Computed values

At the rVV10 level, C2H6N10O2 [P-1] shows an E_form of 0.05 eV atom⁻¹. When C2H6N10O2 (P-1) is measured, the formation enthalpy is 425.7 kJ/mol, or 0.2206 eV/atom (oxygen bomb combustion calorimetry).
At the HSE06 level, CsRbBr2I4 [R-3m] shows an elastic stiffness constant C33 of 21.97 GPa, an elastic stiffness constant C44 of 2.01 GPa, a Hill-averaged Poisson ratio of 0.339, a longitudinal wave velocity of the polycrystalline aggregate of 1.563 km s⁻¹, a transverse elastic wave velocity in the polycrystal of 0.771 km s⁻¹ and a θD from elastic constants of 71.60 K.
According to rev-vdW-DF2, Al3Se2S [P3m1] (at 3 GPa) has an isotropic shear modulus μ (Hill approximation) of 27.82 GPa, a VRH Young's modulus of 70.98 GPa, an elastic stiffness constant C11 of 114.2 GPa, an elastic stiffness constant C12 of 36.93 GPa and an elastic stiffness constant C13 of 26.28 GPa.
According to PBEsol, cesium zirconium iodide [Fm-3m] has a theoretical density of 4.848 g/cc, a mean nearest-neighbour (NN) spacing of 3.119 Å, a lattice parameter a of 11.53 Å and a mean distance between the zirconium site and the 6 closest atoms of 2.846 Å. As measured, Cs2ZrI6 (Fm-3m) has a = 11.613 Å (K2PtCl6 type).
According to r²SCAN, Pt3Cu2 [R-3m] has a volume per atom of 14.0 Å3/atom.
At the r2SCAN+D3(BJ) level, C10H5ClO3 [P-1] (at a pressure of 4 GPa) (remark: doubtful) shows a mh* (harmonic average over directions) of 6.969 mₑ.
According to PBEsol, scheelite-type SrZnF4 ((100) biaxial strain, ε = +0.5%) has a volume per atom of 14.4 Å3/atom. Measurements on unstrained SrZnF4 (I41/a) find a volume of 14.42 Å³/atom (diffraction).
At the LAK level, Cs2TlCl5 [I4mm] shows a mh* (harmonic average over directions) of 2.084 mₑ.
According to PET-OMat-S+D3(BJ) (machine-learned potential), KNaBeGeCl6 [R3] ((0001) biaxial strain, ε = +2%) has a total energy per atom referenced to zero strain of 1.453 meV atom⁻¹ and an avg. in-plane stress (+ = tension) of 0.413 GPa.
At the HSE06 level, MgZrAu [P-62m] shows an E_form of -0.43 eV atom⁻¹.
At the optPBE-vdW level, Ru2CuAl [P4/mmm] shows a mean density of states in a window of roughly ±0.2 eV centred on EF of 0.896 states/eV per atom, an isotropic shear modulus μ (Hill approximation) of 95.75 GPa, a VRH Young's modulus of 248.3 GPa, an elastic stiffness constant C11 of 375.6 GPa, an elastic stiffness constant C12 of 65.89 GPa and an elastic stiffness constant C13 of 169.4 GPa.
According to PBEsol, Mn2Fe3Pd3 [R-3m] (remark: not the ground state) has an E_form of 0.15 eV atom⁻¹.
According to WC, Pd3S [Cmcm] has a mean density of states in a window of roughly ±0.2 eV centred on EF of 0.386 states/eV per atom.
According to r²SCAN, ScNi3B2 [P6/mmm] (remark: without LO-TO splitting) has a highest optical phonon frequency at Γ of 619 1/cm.
According to PBEsol, LaRh2Si2 [I4/mmm] has a mean density of states in a window of roughly ±0.4 eV centred on EF of 0.529 states/eV per atom and a maximum zone-centre phonon frequency ω_max of the modelled cell of 357.1 1/cm.
According to r2SCAN+rVV10, MnGa2Al6 [P-62m] (uniaxial [0001] strain of +2%, laterally clamped) has a computed energy band gap of 0.00 eV.
According to MS-PBEl, In2AlSe4 [P-42c] has a volume per atom of 30.1 Å3/atom.
According to rev-vdW-DF2, LiH3O2 [C2/m] ((001) biaxial strain, ε = -1.5%) has a volume per atom of 7.4 Å3/atom. Experiment gives unstrained LiH3O2 (C2/m) a volume of 7.59 Å³/atom (diffraction).
According to HSE06+BSE, davemaoite (calcium metasilicate) [Pm-3m] (uniaxially strained by -3% along [001]) has a real part of the complex refractive index at 589 nm with excitonic effects of 1.944. Measurements on unstrained CaSiO3 (wollastonite, P-1) find a refractive index of 1.632 (at 589 nm, single listed value).
At the WC level, a free-standing 2D crystal of GeSbGaTe4 shows a computed energy band gap of 0.00 eV.
According to GAM, TiAgB [P-3m1] has an E_form of -0.49 eV atom⁻¹.
At the HISS+SOC level, AtBr2F [Cmc21] shows a computed energy band gap of 2.81 eV.
At the LDA level, HfTeSe4 [C2/m] shows a volume per atom of 24.6 Å3/atom.
At the r2SCAN+rVV10 level, NbW2MoS8 [P3m1] shows a mean density of states in a window of roughly ±0.4 eV centred on EF of 0.196 states/eV per atom, an isotropic shear modulus μ (Hill approximation) of 37.74 GPa, a VRH Young's modulus of 93.16 GPa, an elastic stiffness constant C11 of 230.0 GPa, an elastic stiffness constant C12 of 63.56 GPa and an elastic stiffness constant C13 of 9.69 GPa.